Computed values

tetragonal Sc4HO2 (space group P-42m, #111), (100) slab; r2SCAN+rVV10; surface energy 1.12 J/m²
orthorhombic ZnAlSbTe (space group I212121, #24); r2SCAN meta-GGA; formation energy -0.38 eV per atom
trigonal Mg8Ni3O12 (space group P3112, #151); r2SCAN+U; volume 9.5 Å³ per atom
trigonal CsKZn2As2 (space group P-3m1, #164); r2SCAN+rVV10; volume 27.9 Å³ per atom
α-tin selenide (space group Pnma, #62); r2SCAN meta-GGA; volume 28.3 Å³ per atom [measured: SnSe (Fm-3m): volume 27.27 Å³/atom (diffraction)]
orthorhombic KInBiSb2P (space group Pnma, #62); r2SCAN meta-GGA; formation energy -0.31 eV per atom
trigonal Ni4Ta2O9 (space group P-3c1, #165), temperature: 300; r2SCAN meta-GGA (remark: without scattering by spins); lattice thermal conductivity in its best direction at 300 K by the Boltzmann equation in r2SCAN 8.08 W/(m K); mean lattice thermal conductivity with one isotope of each element at 300 K by the Boltzmann equation in r2SCAN 8.13 W/(m K); lattice thermal conductivity along a at 300 K by the Boltzmann equation in r2SCAN 8.08 W/(m K); lattice thermal conductivity along b at 300 K by the Boltzmann equation in r2SCAN 8.08 W/(m K); lattice thermal conductivity along c at 300 K by the Boltzmann equation in r2SCAN 8.02 W/(m K)
orthorhombic Ir4Ga8Si (space group Cmce, #64), temperature: 300; HSE06 hybrid DFT; lattice thermal conductivity in its best direction at 300 K by the Boltzmann equation in HSE06 4.61 W/(m K); mean lattice thermal conductivity with one isotope of each element at 300 K by the Boltzmann equation in HSE06 4.48 W/(m K); share of the heat-carrying phonons' scattering that is by four-phonon collisions at 300 K by the Boltzmann equation in HSE06 3.7 %; free path beyond which half of the heat is carried at 300 K by the Boltzmann equation in HSE06 52.8 nm; lattice thermal conductivity along a at 300 K by the Boltzmann equation in HSE06 4.44 W/(m K); lattice thermal conductivity along b at 300 K by the Boltzmann equation in HSE06 4.33 W/(m K)
hexagonal LuGaO3 (space group P63cm, #185), temperature: 300; r2SCAN meta-GGA; lattice thermal conductivity in its best direction at 300 K by the Boltzmann equation in r2SCAN 17.21 W/(m K); mean lattice thermal conductivity with one isotope of each element at 300 K by the Boltzmann equation in r2SCAN 15.39 W/(m K); share of the heat-carrying phonons' scattering that is by four-phonon collisions at 300 K by the Boltzmann equation in r2SCAN 3.0 %; free path beyond which half of the heat is carried at 300 K by the Boltzmann equation in r2SCAN 140.1 nm; lattice thermal conductivity along a at 300 K by the Boltzmann equation in r2SCAN 14.25 W/(m K); lattice thermal conductivity along b at 300 K by the Boltzmann equation in r2SCAN 14.25 W/(m K)
tetragonal ZnAl2SnAs4 (space group I-4, #82), temperature: 300, bands: hse06, carriers: electrons, doping: 19; perturbation theory (r2SCAN); electronic permittivity, as AMSET was given it 10.2
rhombohedral LiGaTi2O6 (space group R3, #146); r2SCANh; formation energy -2.90 eV per atom
orthorhombic SnS (tin monosulfide) (space group Ama2, #40), (010) slab; r2SCAN+rVV10; surface energy 0.24 J/m²
tetragonal MgZnSe2 (space group P-4m2, #115), temperature: 300; Boltzmann equation in PET-MAD, on a structure that the potential relaxed and DFT didn't; share of the lattice thermal conductivity that is tunnelling between modes at 300 K by the Boltzmann equation in a learned potential 0.28 %; share of the heat-carrying phonons' scattering that is by four-phonon collisions at 300 K by the Boltzmann equation in a learned potential 15.5 %; free path beyond which half of the heat is carried at 300 K by the Boltzmann equation in a learned potential 118.5 nm; lattice thermal conductivity along a at 300 K by the Boltzmann equation in a learned potential 17.99 W/(m K); lattice thermal conductivity along b at 300 K by the Boltzmann equation in a learned potential 17.99 W/(m K); lattice thermal conductivity along c at 300 K by the Boltzmann equation in a learned potential 15.87 W/(m K)
monoclinic Se2O5 (diselenium pentoxide) (space group P21/c, #14); r2SCAN+D4 (remark: without LO-TO splitting); highest zone-center phonon frequency 1007 cm⁻¹
orthorhombic TiV2O6 (space group Amm2, #38); r2SCAN+U; formation energy -2.73 eV per atom
orthorhombic GeO (germanium monoxide) (space group P212121, #19); HSE06, with r2SCAN's spin-orbit correction; calculated band gap in the photodiode 1.63 eV